formula & space group & system & method & remark & result & experimental value \\
\hline
TaPb₂YO₆ & Amm2, No. 38 & - & DFT-PBE & - & calculated bandgap energy 2.84 eV & - \\
HCrO₂ & Pm, No. 6 & +2.4% uniaxial strain along [001] & SevenNet-l3i5 (machine-learned potential) & doubtful & strain energy per atom 2.058 meV per atom; uniaxial normal stress (compression negative) 3.133 GPa & - \\
AlB2-type hafnium diboride & - & - & DFT-r2SCAN & - & volume per atom 9.9 Å³ per atom & volume 9.90 Å³/atom (diffraction) \\
Nb₂TiHfN₄ & P2/m, No. 10 & - & DFT (LDA) & doubtful: it includes the strain energy of another functional's geometry & ΔEf -2.03 eV atom⁻¹ & - \\
ordered CaSe₀.₅Te₀.₅ & R3m, No. 160 & - & SCAN & - & ΔEf -1.74 eV atom⁻¹ & - \\
Ag₃Ni & Pm-3m, No. 221 & on the lattice of PtAg3 & EAM (force field) & - & longitudinal acoustic velocity (polycrystalline average) 4.133 km s⁻¹; aggregate shear-wave velocity VS 2.002 km s⁻¹; elastic Debye temperature θD 266.2 K & - \\
hcp elemental cadmium & - & -3% biaxial strain in the (10-10) plane & CHGNet 0.3.0 (machine-learned potential) & - & lowest ω_opt(Γ) (< 0 if imaginary) 16.76 cm^-1 & - \\
TaWS3Te & P3m1 & - & PBE+D3(BJ) & - & volume per atom 19.2 Å³ per atom & - \\
Ga2Ta3 & P4/mbm & - & DFT-PBEsol & - & calculated density 14.02 g cm⁻³; mean NN distance 2.547 Å; cell parameter a 6.827 Å; unit-cell edge length c 3.468 Å; d_avg (Ga site to first-shell neighbours) 2.432 Å & - \\
rhombohedral TaBiBa₂O₆ & - & -1% biaxial strain in the (0001) plane & PET-OMAD-S (machine-learned potential) & - & strain energy per atom 2.150 meV per atom; average in-plane stress (tensile positive) -2.191 GPa & - \\
Ta₂SrBa₃O₉ & P-3m1, No. 164 & - & DFT-PBEsol & doubtful & directional harmonic mean hole mass ⟨1/mh*⟩⁻¹ 1.618 m_e & - \\
FePt2Ni & P3m1 & - & PET-OMat-S (machine-learned potential) & - & bulk modulus B 207 GPa & - \\